{"formula": "GeSb2Te4 (GST-124)", "case": "2D sheet", "xc": "DFT-PBE", "remark": "doubtful", "ionization potential (IP) [eV]": 4.6}
{"formula": "trigonal CdBrI", "sg": "P3m1", "case": "2D sheet, 2 layers", "xc": "PBE+D3(BJ)", "mean nearest-neighbour (NN) spacing [Å]": 2.882, "thickness d from the bottommost to the topmost atom [Å]": 9.897, "mean interlayer spacing ⟨d⟩ [Å]": 6.581}
{"formula": "cubic ordered Zn0.75Cd0.25S", "sg": "P-43m", "xc": "DFT-PBEsol", "crystal density [g/cc]": 4.432, "mean nearest-neighbour (NN) spacing [Å]": 2.351, "lattice parameter a [Å]": 5.470, "avg. distance from Cd to its 4 NNs [Å]": 2.488, "avg. distance from Zn to its 4 NNs [Å]": 2.332}
{"formula": "CuAl2-type Ta2Ni", "experiment": "a = 6.197, c = 4.86 Å (diffraction)", "xc": "DFT (LDA)", "lattice parameter a [Å]": 6.121, "length of lattice vector c [Å]": 4.771, "crystal density [g/cc]": 15.63, "mean nearest-neighbour (NN) spacing [Å]": 2.525, "shortest interatomic distance [Å]": 2.385}
{"formula": "rhombohedral PbCdTe2", "sg": "R3m", "case": "2D sheet, 2 layers", "xc": "DFT-r2SCAN", "calculated bandgap energy [eV]": 1.0}
{"formula": "(010)-oriented monoclinic Ta2WMo2 surface", "sg": "Cm", "case": "4.5 Å film", "xc": "DFT-PBE", "E_vac − EF [eV]": 4.5}
{"formula": "orthorhombic ordered Al0.25In0.5Ga0.25As0.5Sb0.5", "sg": "Pmm2", "case": "neutral missing In atom (VIn), 32-atom cell", "xc": "DFT-PBE", "calculated E_LUMO − E_HOMO [eV]": 0.000}
{"formula": "hexagonal TiO2 (titanium(IV) oxide)", "sg": "P6_222", "case": "(10-11) surface plane, 7.8 Å film", "experiment": "TiO2 (rutile, P42/mnm): mean surface energy 2.2 J/m² (anhydrous surface)", "xc": "DFT-r2SCAN", "specific surface energy [J/m2]": 0.3}
{"formula": "CdZn4Se5", "sg": "I-4m2", "xc": "DFT-PBEsol", "volume [Å3/atom]": 23}
{"formula": "(111)-oriented antifluorite dirubidium selenide surface", "sg": "Fm-3m", "case": "13.8 Å film", "xc": "DFT-PBE", "specific surface energy [J/m2]": 0.1}
{"formula": "cubic FeCo", "sg": "Pm-3m", "experiment": "saturation moment per atom 2.4 μB (nearly complete atomic order)", "xc": "DFT-r2SCAN", "net magnetic moment μ [μB/atom]": 2.4}
{"formula": "MgTiAgTl", "case": "(110) film, about 10 Å thick, with Pb for the outermost Tl", "xc": "DFT-PBE", "mean nearest-neighbour (NN) spacing [Å]": 2.863, "thickness d from the bottommost to the topmost atom [Å]": 8.309, "separation between a replacement atom and the closest atom in the rest of the thin film [Å]": 2.900}
{"formula": "TiSnS3Se", "sg": "P3m1", "case": "neutral S interstitial, 24-atom cell", "xc": "PBE+D3(BJ)", "remark": "doubtful: the moment doesn't fit the electron count, so bands are partly filled on this k-mesh", "net μ_spin per cell [Bohr magnetons]": 0.856, "largest single-site spin moment (m_max) [Bohr magnetons]": 0.187}
{"formula": "cubic ordered Hf0.75Ti0.25N", "sg": "Pm-3m", "case": "Nb substitutional on Ti (NbTi), 1 in 4", "xc": "DFT-PBEsol", "lattice parameter a [Å]": 4.442, "doped-site bond distance d_avg, averaged over the 6 nearest neighbours [Å]": 2.277, "change in cell volume per atom [%]": 0.446}
{"formula": "Sc (scandium)", "case": "thin film exposing the (111) face, about 8 Å thick", "xc": "MS2", "density of states within about 0.2 eV of the Fermi energy [states/eV per atom]": 1.984}
{"formula": "(100)-oriented tetragonal NiPb3P4 surface", "sg": "I-42m", "case": "11.9 Å film", "xc": "DFT-r2SCAN", "density of states within about 0.2 eV of the Fermi energy [states/eV per atom]": 0.348}